Task: estimate the DFT-PBEsol result for Al3Ru3W2 (No. 187).
Answer: elastic stiffness c44 49.55 GPa, Poisson's ratio (Hill) 0.359, polycrystalline P-wave velocity 5.486 km/s, aggregate shear-wave velocity VS 2.574 km/s and elastic Debye temperature θD 355.6 K

Task: estimate the hybrid DFT (HSE06) result for AlWNb (No. 42).
Answer: formation energy from the elements -0.15 eV atom⁻¹

Q: What does hybrid DFT (HSE06) give for RbCsHOCl (No. 1) (-0.75% equibiaxial strain in (001))?
A: The calculated Eg is 4.68 eV.

Q: What does r²SCAN-L give for AuAg (No. 129) (in the AgIn lattice)?
A: The density of electronic states g(E) within roughly 0.2 eV on either side of the Fermi level is 0.293 states/eV per atom.

Q: What does hybrid DFT (HSE06) give for Cu3Sn (Pm-3m)?
A: The volume is 14.5 Å^3/atom.
In experiments on Cu3Sn (Cmcm), the volume is 14.29 Å³/atom (293 K, diffraction).

Task: estimate the DFT-PBEsol result for Na2RbCs3Sb2 (No. 156).
Answer: elastic stiffness c33 16.60 GPa, elastic stiffness c44 7.71 GPa, Poisson's ratio (Hill) 0.241, polycrystalline P-wave velocity 2.444 km/s, aggregate shear-wave velocity VS 1.427 km/s and elastic Debye temperature θD 134.7 K

Task: estimate the DFT-PBEsol result for Ga2ZnS2Te2 (No. 1).
Answer: Hill shear modulus 24.24 GPa, E_Hill 60.61 GPa, Poisson's ratio (Hill) 0.250, polycrystalline P-wave velocity 3.824 km/s, aggregate shear-wave velocity VS 2.207 km/s and elastic Debye temperature θD 249.6 K

Q: What does DFT (r2SCAN) give for La5Te (No. 123) (in the Y5Te lattice)?
A: The mean nearest-neighbour distance is 3.392 Å and the mean radius of the first coordination shell around the lanthanum site is 3.615 Å.